First-principles data

optB88-vdW run on monoclinic LaSr₂SbO₆ (space group C2/m) finished: atomic volume = 15.6 Å³/atom
MS2 run on Ti6Al2O (space group Fm-3m) finished: atomic volume = 14.9 Å³/atom
PBEsol run on hexagonal LiKTe (space group P6₃/mmc) finished: atomic volume = 30.3 Å³/atom [measured: LiKTe (P4/nmm): volume 30.12 Å³/atom (diffraction)]
PBEsol run on PtGe2 (space group Pnnm) finished: atomic volume = 17.4 Å³/atom [measured: volume 17.39 Å³/atom (diffraction)]